Simulation summary

formula & space group & case & theory & remark & result & experiment \\
\hline
HfW2S3Se3 & - & freestanding sheet, both in-plane lattice constants changed by +1.5% & DFT-r2SCAN & doubtful & CBM depth below vacuum 5.50 eV & - \\
YCo3 & R-3m, rhombohedral & -0.8% (0001) biaxial strain & DFT-PBEsol & - & magnetic moment 0.80 μB/atom & unstrained YCo3 (R-3m): saturation moment per atom = 0.38 μB (crystalline, average Co moment) \\
zinc-blende CdTe & F-43m & +1.2% biaxial strain in the (001) plane & PBE+D3(BJ) & without LO-TO splitting & highest Γ-point phonon frequency 145 cm⁻¹ & unstrained CdTe (F-43m): highest zone-centre phonon = 141 cm⁻¹ (Raman scattering) \\
NiFe & C2/m, monoclinic & - & DFT-r2SCAN & - & D(E) averaged from about 0.2 eV below to about 0.2 eV above E_F 0.747 states/eV per atom; average band velocity magnitude at E_F 3.484 10⁵ m/s; spin polarization P close to the Fermi level -64.59 %; maximum site-projected spin moment 2.870 μ_B & Fe0.5Ni0.5 (alloy, Fm-3m): ordered moment = 2.54 μB (single crystal, for Fe, 300 K, disordered, neutron scattering) \\
Hf2Ag & I4/mmm & - & DFT-PBE & - & lowest q = 0 optical phonon frequency ν_opt (minus sign if imaginary) 105.1 cm⁻¹ & - \\
ordered MnPS1.5Se1.5 & R3, rhombohedral & under biaxial strain of +3% in the (0001) plane, other dimensions fixed & vdW-DF-cx & - & magnetic moment 0.00 μB/atom & - \\
Mo3ReS6Se2 & P3m1, trigonal & +3% (0001) biaxial strain & PBE+D3(BJ) & - & strain energy per atom 19.49 meV per atom; ⟨σ_∥⟩ (tension positive) 5.459 GPa & - \\
trigonal selenium & P3221, trigonal & +1.6% strain applied along the [11-20] axis & PBE+D3(BJ) & - & mean lateral strain ε_lat -0.368 % & - \\
Li4AsH & I41/a, tetragonal & -2.25% strain applied along the [001] axis & HSE06@PBE & - & calculated E_gap 1.54 eV & - \\
ordered Hg0.25Mg0.75S0.5Se0.5 & Cmm2, orthorhombic & - & DFT-PBEsol & without LO-TO splitting & highest Γ-point phonon frequency 334 cm⁻¹ & - \\
WMoTe4 & - & sheet, -2% uniaxial strain along a shortest lattice vector & DFT-r2SCAN & - & WF 4.52 eV & - \\
Sc2MgSnO6 & P-6m2, hexagonal & - & DFT-PBEsol & - & volume 11.9 Å^3/atom & - \\